{"formula": "chalcopyrite copper gallium ditelluride", "sg": "I-42d", "xc": "HSEsol", "V/N [Å³/atom]": 26.7}
{"formula": "AcCuS2", "sg": "Pnma", "xc": "DFT-r2SCAN", "V/N [Å³/atom]": 22.5}
{"formula": "Rb2Zr4O9", "sg": "R-3m", "xc": "DFT-r2SCAN", "calculated minimum direct band gap [eV]": 4.27}
{"formula": "CrWO4F2", "sg": "P1", "xc": "r2SCAN+U", "maximum atomic magnetic moment μ_max [μ_B]": 1.70, "μ_0M_s [T]": 0.24, "modulus of the electron spin polarization P(E_F) [%]": 100, "energy of the lowest non-ferromagnetic order relative to the ferromagnetic state [meV per magnetic atom]": 4.2}
{"formula": "Li4Ca5C2", "sg": "I4/mmm", "xc": "r2SCAN+rVV10", "formation energy per atom [eV per atom]": 0.09}
{"formula": "NaTlI2", "sg": "I4/mcm", "xc": "r2SCAN+rVV10", "V/N [Å³/atom]": 35.3}
{"formula": "Ba2CoMnO6", "sg": "C2/m", "xc": "r2SCAN+U", "formation energy per atom [eV per atom]": -2.21}
{"formula": "Cs2CrSnCl6", "sg": "I4/mmm", "xc": "DFT-r2SCAN", "V/N [Å³/atom]": 29.9}
{"formula": "Lu6MnTe2", "sg": "P-62m", "xc": "DFT-r2SCAN", "volumetric mass density [g/cc]": 9.91, "energy above the convex hull of competing phases [meV atom⁻¹]": -7, "cohesive energy of the solid [eV per atom]": 4.38, "electronic density of states at the Fermi level N(E_F) [per eV per atom]": 0.57}
{"formula": "LaCeIr4", "sg": "F-43m", "xc": "DFT-r2SCAN", "maximum atomic magnetic moment μ_max [μ_B]": 0.74, "μ_0M_s [T]": 0.08, "modulus of the electron spin polarization P(E_F) [%]": 66, "energy of the lowest non-ferromagnetic order relative to the ferromagnetic state [meV per magnetic atom]": 0.0}
{"formula": "Cs4KGdTe4", "sg": "I222", "xc": "DFT-PBE", "V/N [Å³/atom]": 54.9}
{"formula": "BaLaTe2", "sg": "R-3m", "xc": "DFT-PBE", "volumetric mass density [g/cc]": 5.77, "energy above the convex hull of competing phases [meV atom⁻¹]": 31, "cohesive energy of the solid [eV per atom]": 4.41, "electronic density of states at the Fermi level N(E_F) [per eV per atom]": 0.56}
{"formula": "Na2Ni2O4I", "sg": "P2/m", "xc": "DFT-r2SCAN", "remark": "the magnetic order is undecided", "magnetization M [Bohr magnetons per atom]": 0.11}
{"formula": "Fe(OH)Cl", "sg": "Pc", "xc": "r2SCAN+rVV10", "magnetization M [Bohr magnetons per atom]": 0.00}
{"formula": "W7Al", "sg": "P4/mmm", "xc": "DFT-r2SCAN", "V/N [Å³/atom]": 15.8}
{"formula": "niobium(III) nitride", "sg": "Fm-3m", "xc": "DFT-r2SCAN", "formation energy per atom [eV per atom]": -1.11, "experiment": "NbN (phase not stated): formation enthalpy = -246.86 kJ/mol (298 K)"}
{"formula": "Hg3(AsO4)I", "sg": "R3", "xc": "an optimally tuned hybrid (PBE-based, with a spin-orbit correction)", "calculated energy difference ΔE_g between the smallest direct and fundamental band gaps using the optimally tuned (OT) hybrid [eV]": 0.34}
{"formula": "spinel magnesium chromite", "xc": "r2SCAN+U, at 300 K with vibrations", "mean atomic volume at T = 300 K including lattice vibrations from r2SCAN with a Hubbard U correction [Å³/atom]": 10.48, "experiment": "volume = 10.33 Å³/atom (diffraction)"}
{"formula": "Cs2RbLuCl6", "sg": "Fm-3m", "xc": "DFT-r2SCAN", "magnetization M [Bohr magnetons per atom]": 0.00}
{"formula": "Al3BO6", "sg": "Pmn21", "xc": "DFT-r2SCAN", "magnetization M [Bohr magnetons per atom]": 0.00}
{"formula": "CuAlCr2Se4", "sg": "I-4", "xc": "r2SCAN+rVV10", "V/N [Å³/atom]": 22.6}
{"formula": "Y2Pt", "sg": "Pnma", "xc": "DFT-r2SCAN", "V/N [Å³/atom]": 25.2}
{"formula": "VF2", "sg": "P-3m1", "xc": "r2SCAN+U", "volumetric mass density [g/cc]": 3.84, "energy above the convex hull of competing phases [meV atom⁻¹]": 105, "experiment": "VF2 (P42/mnm): density = 3.96 g/cm³ (293 K)"}
{"formula": "Sn2GeTe3", "sg": "P-3m1", "xc": "DFT-HSE06", "calculated VBM–CBM gap [eV]": 0.28}